Ba1 Hf1 O6 Sr1 Ti1 (#216)
functional: PET-MAD-S 1.6 (machine-learned potential)
V/N: 13 Å3/atom

Cd1 Mg1 Se1 Te1 (#25)
functional: DFT (r2SCAN)
V/N: 31 Å3/atom

technetium mononitride (#221)
functional: MACE-MPA-0 (machine-learned potential)
V/N: 11 Å3/atom

As1 Ga1 Ir2 (#187)
functional: DFT (PBEsol)
V/N: 16 Å3/atom

Hf5Zr2N7 (C2/m), at 6 GPa
functional: vdW-DF-cx
V/N: 11 Å3/atom

BST 50/50 (#123)
functional: SevenNet-0 (machine-learned potential)
V/N: 13 Å3/atom

HT-clinoenstatite magnesium metasilicate, biaxial ε∥ = -3%, (001) plane
functional: DFT (PBE)
V/N: 11 Å3/atom
measured: unstrained MgSiO3 (Pbca): volume = 10.40 Å³/atom (diffraction)

Mg3Zn3S5Se (P3m1)
functional: DFT (r2SCAN)
V/N: 22 Å3/atom

Au1 Nb1 O7 Se2 (#63)
functional: MACE-MPA-0+D3(BJ) (machine-learned potential)
V/N: 14 Å3/atom

ordered W0.5Mo0.5Se2 (#187), biaxial ε∥ = -0.8%, (0001) plane
functional: GFN1-xTB (tight binding)
V/N: 19 Å3/atom

Al8 Cr4 Lu1 (#139)
functional: DFT (PBE)
V/N: 15 Å3/atom

Re1 S1 Te1 (#216)
functional: DFT (PBEsol)
V/N: 21 Å3/atom
measured: volume = 21.11 Å³/atom (296 K, diffraction)